Simulation summary

Nb5Ge3 (I4/mcm, #140) / r2SCAN+D3 / formation energy from the elements: -0.6 eV atom⁻¹
Eu9MgB20O41S2 (P63/m, #176) / r2SCAN+D3 / formation energy from the elements: -2.9 eV atom⁻¹
stibnite Sb2S3 (Pnma) / PET-OMat (a learned potential that was trained on PBE), at its own relaxed structure and not DFT's / formation energy from the elements: -0.2 eV atom⁻¹ [measured: formation enthalpy -0.3145 eV/atom (298 K, EMF of concentration cells)]
Li2ZrF6 (P-31m) / DFT (PBE) / formation energy from the elements: -3.4 eV atom⁻¹
double perovskite barium zinc tungstate / HSEsol / formation energy from the elements: -2.6 eV atom⁻¹
neodymium tetraboride (P4/mbm, #127) / r2SCAN+D3 / formation energy from the elements: -0.6 eV atom⁻¹ [measured: formation enthalpy -266 kJ/mol (give or take 0.016, at 298 K)]
Co2B (I4/mcm) / vdW-DF2 / formation energy from the elements: -0.1 eV atom⁻¹
terbium tetraboride (P4/mbm, #127) / LAK / formation energy from the elements: -0.6 eV atom⁻¹
B2 ruthenium monoaluminide / vdW-DF2 / formation energy from the elements: -0.7 eV atom⁻¹ [measured: formation enthalpy -120 kJ/mol]
Mn7SiO12 (I41/acd) / LAK / formation energy from the elements: -2.3 eV atom⁻¹ [measured: formation enthalpy -4261 kJ/mol, or -2.208 eV/atom (braunite, powder, 298.15 K, phase equilibrium with third-law analysis)]
Zn2In2S5 (R3m, #160) / optB86b-vdW / formation energy from the elements: -0.6 eV atom⁻¹
Na2SiO3 (Cmc21) / DFT (r2SCAN) / formation energy from the elements: -2.6 eV atom⁻¹ [measured: formation enthalpy -1554.9 kJ/mol (298 K)]
PrLuSe3 (Cmcm, #63) / r2SCAN0 / formation energy from the elements: -2.3 eV atom⁻¹
geikielite (magnesium metatitanate) (R-3, #148) / DFT (PBEsol) / formation energy from the elements: -3.0 eV atom⁻¹ [measured: formation enthalpy -1570 kJ/mol (298 K, Kubaschewski's thermochemical tables)]
K3Nb2AsSe11 (Cc, #9) / DFT (r2SCAN) / formation energy from the elements: -0.9 eV atom⁻¹
dithorium trisulfide (Pnma, #62) / BLYP / formation energy from the elements: -2.0 eV atom⁻¹ [measured: formation enthalpy -1082.7 kJ/mol (298 K)]
silver tungsten oxide (Pnn2, #34) / r2SCAN, corrected for spin-orbit coupling / formation energy from the elements: -1.4 eV atom⁻¹ [measured: Ag2WO4 (phase not stated): formation enthalpy -221.2 kcal/mol, or -1.37 eV/atom (298 K)]
spinel cadmium thioindate / DFT (r2SCAN) / formation energy from the elements: -0.8 eV atom⁻¹
lanthanum magnesium titanate (P21/c, #14) / optB88-vdW / formation energy from the elements: -3.6 eV atom⁻¹
tetragonal barium acetylide (I4/mmm, #139) / r2SCANh / formation energy from the elements: -0.1 eV atom⁻¹ [measured: formation enthalpy -18 kcal/mol, or -0.26 eV/atom (298 K)]
Sb5O7I (P21/c) / SCAN / formation energy from the elements: -1.2 eV atom⁻¹
CdSb-type zinc monoarsenide / HSE06+D3 / formation energy from the elements: -0.2 eV atom⁻¹
NbS2Cl2 (C2/m, #12) / HSE06+D3 / formation energy from the elements: -1.2 eV atom⁻¹
gadolinium scandium oxide (Pnma, #62) / HSE06+D3 / formation energy from the elements: -3.8 eV atom⁻¹